Calculated properties

OFR2 predicts that monoclinic aluminum bromide [P2₁/c, #14] has an E_form of -1.11 eV/atom. Experiment gives AlBr3 (P21/c) a formation enthalpy of -516 kJ/mol (298 K).
r²SCAN0 gives half-Heusler TiNiSn [F-43m] a mean atomic volume of 16.8 Å^3/atom. In the lab, it shows a volume of 17.44 Å³/atom (diffraction).
r²SCANh gives Mn₂CaO₄ marokite (remark: in its own antiferromagnetic order) a magnetic moment per atom of 0.00 μB per atom.
B3LYP predicts that K2Hg3Sn2S8 [Aea2] (on the r2SCAN+rVV10 structure) has a calculated smallest valence-to-conduction band separation at the same k-point of 3.17 eV.
r²SCANh gives kyawthuite (bismuth antimonate) an ε(0) of 19.0. Experiment gives BiSbO4 (C2/c) a static permittivity of 19.3 (powder, microwave dielectric measurement).
PBEsol gives hcp ruthenium a longitudinal elastic wave velocity of 7.11 km/s, a shear-wave speed of 4.14 km/s and a Debye temperature of 577 K. In experiments on Ru (P63/mmc), the longitudinal speed of sound is 6530 m/s, or 6.53 km/s, the transverse speed of sound is 3740 m/s (hcp) and the Debye temperature is 600 K (hexagonal).
HSE06+D3 gives wolframite-type manganese molybdate (remark: D3 may have made this false) a calculated VBM–CBM gap of 2.66 eV.
PBE0 predicts that half-Heusler TiCoSb [F-43m] has a unit-cell parameter a of 5.814 Å. As measured, it has a = 5.882 Å (half-Heusler, MgAgAs type, ceramic, 300 K, X-ray powder diffraction with Ge standard).
PBEsol, at 300 K with vibrations, on the crystal relaxed again in that predicts that rocksalt cesium fluoride [Fm-3m, #225] has a mean atomic volume of 27.4 Å^3/atom. Measurements on it find a volume of 27.11 Å³/atom (diffraction).
HSE06+D3 predicts that rocksalt potassium chloride has a calculated VBM–CBM gap of 6.68 eV. Experimentally, it has a band gap of 8.2 eV.
LDA gives tetragonal Fe₁₄Y₂B [P4₂/mnm, #136] an E_form of -0.04 eV/atom.
HSE06 gives scheelite-type BaWO4 [I41/a] a calculated smallest valence-to-conduction band separation at the same k-point of 6.47 eV.
B3LYP predicts that chalcopyrite silver indium sulfide (at the r2SCAN geometry) has a calculated smallest valence-to-conduction band separation at the same k-point of 1.72 eV. In experiments on it, the band gap is 1.9 eV (chalcopyrite).
SCAN predicts that cubic zirconia [Fm-3m, #225] has a mean atomic volume of 11.0 Å^3/atom. When it is measured, the volume is 10.99 Å³/atom (diffraction).
AM05 predicts that C14 Laves phase Cr₂Ti has a mean atomic volume of 13.0 Å^3/atom. Measurements on it find a volume of 14.05 Å³/atom (diffraction).
r²SCAN+D3 gives tetragonal zircon BiVO4 [I41/amd] a calculated VBM–CBM gap of 2.82 eV.
HSE06, corrected for spin-orbit coupling predicts that fangite (Tl₃AsS₄) has a calculated smallest valence-to-conduction band separation at the same k-point of 2.60 eV. Experiment gives it a band gap of 1.8 eV.
PBE+D3 predicts that fcc copper has an incompressibility of 167 GPa. Experiment gives it a bulk modulus of 139 GPa (single crystal, from elastic constants).
B3LYP predicts that orthorhombic perovskite sodium magnesium fluoride has an E_form of -3.55 eV/atom. In experiments on it, the formation enthalpy is -1716 kJ/mol (298 K).
HSE06+D3 predicts that 1T-PtS2 [P-3m1] (remark: the highest of several in any direction) has a ν_LO(Γ) of 353 cm^-1.
vdW-DF2 predicts that C15 HfV2 [Fd-3m] has a mean atomic volume of 17.1 Å^3/atom. As measured, it has a volume of 16.87 Å³/atom (diffraction).
PBEsol gives CrP4 [C2/c] a longitudinal elastic wave velocity of 8.39 km/s, a shear-wave speed of 5.19 km/s and a Debye temperature of 688 K.
rev-vdW-DF2 gives Tl2Hg3Se4 [C2/c] an E_form of -0.24 eV/atom.
RPBE gives lanthanum ferrite perovskite [Pnma, #62] a spin moment per Fe atom of 3.62 Bohr magnetons. Measurements on LaFeO3 (Pnma) find an ordered moment of 4.6 μB (orthorhombic perovskite, for Fe).